Calculated properties

PET-OMat-S (machine-learned potential) predicts that Ti3NbSi2Pb2 (Pmmm, No. 47) (under 16 GPa pressure) has a cell volume per atom of 16 Å³ per atom. MACE-MPA-0 (machine-learned potential) gives delta′-niobium nitride (P63/mmc, No. 194) (uniaxial [1-100] strain of +1.6%) a cell volume per atom of 11 Å³ per atom. In the lab, unstrained NbN (P63/mmc) shows a volume of 10.55 Å³/atom (diffraction). GGA-PBEsol predicts that Mg2LaTaN4 (I-4m2) has a cell volume per atom of 13 Å³ per atom. GGA-PBEsol gives Sn3Ge3Si4 (Imm2, No. 44) ((001) biaxial strain, ε = -1.5%) a cell volume per atom of 25 Å³ per atom. PET-MAD-S 1.6 (machine-learned potential) gives VP (Fm-3m) a cell volume per atom of 14 Å³ per atom. As measured, VP (P63/mmc) has a volume of 13.62 Å³/atom (diffraction). RPBE predicts that SnSi3 (Imm2) has a cell volume per atom of 24 Å³ per atom. PBE+D3(BJ) predicts that InGa3Se3S (P3m1, No. 156) (uniaxial [1-100] strain of +4.5%) has a cell volume per atom of 25 Å³ per atom. LDA predicts that spinel tin nitride has a cell volume per atom of 13 Å³ per atom. LAK gives Cs4SnPb3Br12 (Im-3m, No. 229) a cell volume per atom of 42 Å³ per atom. GGA-PBEsol gives Zn2Ga3AlO8 (R-3m, No. 166) ((0001) biaxial strain, ε = +1.5%) a cell volume per atom of 10 Å³ per atom. rev-vdW-DF2 predicts that alpha-tin monosulfide ((100) biaxial strain, ε = +3%) has a cell volume per atom of 26 Å³ per atom. Experimentally, unstrained SnS (Pnma) has a volume of 24.31 Å³/atom (diffraction). GGA-PBEsol gives YHF2 (P4/mmm, No. 123) a cell volume per atom of 20 Å³ per atom. MACE-MPA-0 (machine-learned potential) predicts that WRu (Fd-3m, No. 227) has a cell volume per atom of 15 Å³ per atom. GFN1-xTB (tight binding) gives copper a cell volume per atom of 14 Å³ per atom. In experiments on it, the volume is 11.60 Å³/atom (diffraction). GGA-PBEsol predicts that SiGeP2O (P21, No. 4) ((010) biaxial strain, ε = +1%) has a cell volume per atom of 19 Å³ per atom. EAM (force field) gives TiWAl2 (Cmmm, No. 65) a cell volume per atom of 17 Å³ per atom. SevenNet-l3i5 (machine-learned potential) gives CoPt2Ni (Pmmm) (-3% biaxial strain in the (001) plane) a cell volume per atom of 13 Å³ per atom. GGA-PBEsol gives MgHgSeTe (R3m, No. 160) a cell volume per atom of 30 Å³ per atom. PET-MAD-S 1.6 (machine-learned potential) gives Cs3RbLi2In2F12 (R3m, No. 160) a cell volume per atom of 17 Å³ per atom. GGA-PBEsol gives PtNi4Zn5 (C2/m, No. 12) (uniaxial [100] strain of -1.5%) a cell volume per atom of 12 Å³ per atom. Stillinger-Weber (force field) gives Hg4S2SeTe (P3m1, No. 156) a cell volume per atom of 28 Å³ per atom. GGA-PBE predicts that Tl2MnCoCl6 (P-3m1, No. 164) has a cell volume per atom of 26 Å³ per atom. GGA-PBE gives NaMgSb (P4/nmm, No. 129) a cell volume per atom of 28 Å³ per atom. In experiments on it, the volume is 27.57 Å³/atom (diffraction). PET-OMat-S (machine-learned potential) gives Ba4HfZrTi2O12 (Amm2, No. 38) ((100) biaxial strain, ε = +2%) a cell volume per atom of 15 Å³ per atom.